Calculated properties

## beta-copper(I) chloride, -1% uniaxial strain along [1-100]
mBJ results
theoretical smallest direct gap: 1.708 eV
lab value: unstrained CuCl (F-43m): band gap 3.3 eV (at the zone centre)

## Hf2NbMoC4 (R3m, No. 160)
PET-OMat-S (machine-learned potential) results
bulk modulus: 267 GPa

## rock-salt germanium selenide (Fm-3m, No. 225)
r2SCAN+rVV10 results
mean atomic volume: 22 Å³/atom
lab value: GeSe (Pnma): volume 22.57 Å³/atom (diffraction)

## argutite (germanium dioxide), -1% biaxial strain in the (001) plane
AM05 results
mean atomic volume: 10 Å³/atom
lab value: unstrained GeO2 (P42/mnm): volume 9.23 Å³/atom (diffraction)